Calculated properties

rev-vdW-DF2 gives KCu₂S₂ [Imm2] a volume of 24.4 Å³ per atom. r²SCAN predicts that B19 VPt has a volume of 14.3 Å³ per atom. Experimentally, VPt (P4/mmm) has a volume of 14.08 Å³/atom (diffraction). r²SCAN predicts that LiLuS₂ [I4₁/amd] has a volume of 19.4 Å³ per atom. r²SCAN predicts that NaAgAs₂S₄ [P1] has a volume of 21.9 Å³ per atom. r²SCAN+D4 gives AlGeTe₃ [P-31m] a volume of 30.1 Å³ per atom. r²SCAN predicts that Cu7Al2Sn [Amm2] has a volume of 13.1 Å³ per atom. r²SCAN gives Ba₃ZnMoO₇ [Cmcm] a volume of 14.8 Å³ per atom. r²SCAN+rVV10 predicts that ordered KSn₀.₅Ge₀.₅Sb [R3m] has a volume of 33.8 Å³ per atom. r²SCAN gives Sr₂(CO₃)(SO₃) [Pm] a volume of 13.7 Å³ per atom. r²SCAN predicts that PaO(IO₄) [P2₁] has a volume of 13.8 Å³ per atom. r²SCAN gives SrPd₂Cd₂ [I4/mmm] a volume of 22.8 Å³ per atom. r²SCAN+rVV10 gives CaGeP₂S₆ [P2₁] a volume of 21.8 Å³ per atom. r²SCAN predicts that Li₂Zn₃H [P-3m1] has a volume of 12.1 Å³ per atom. r²SCAN+D4 predicts that arsenic(III) oxychloride [P2₁/c] has a volume of 22.2 Å³ per atom. r²SCAN predicts that AlGe₃Si₆ [I-4m2] has a volume of 21.3 Å³ per atom. GGA-PBEsol predicts that B2 PdAl [Pm-3m] has a volume of 14.1 Å³ per atom. GGA-PBEsol predicts that Nd₂ThN₃ [I4/mmm] has a volume of 16.7 Å³ per atom. r²SCAN predicts that HfNbMo₄ [Cmmm] (non-spin-polarized) has a volume of 16.8 Å³ per atom. r²SCAN predicts that SrB12H12 [P31c] has a volume of 9.8 Å³ per atom. r²SCAN predicts that TbSc₄S₅ [C2/m] has a volume of 18.4 Å³ per atom. r²SCAN predicts that Y₃CdO [Pm-3m] has a volume of 21.8 Å³ per atom. r²SCAN predicts that WO3 [I41md] has a volume of 17.1 Å³ per atom. When WO3 (P21/c) is measured, the volume is 13.22 Å³/atom (diffraction). r²SCAN+rVV10 predicts that RbBaScBr₆ [P2₁] has a volume of 33.0 Å³ per atom. r²SCAN gives strontium gallate [P2₁] a volume of 14.5 Å³ per atom. Experimentally, SrGa2O4 (P21/c) has a volume of 14.42 Å³/atom (diffraction).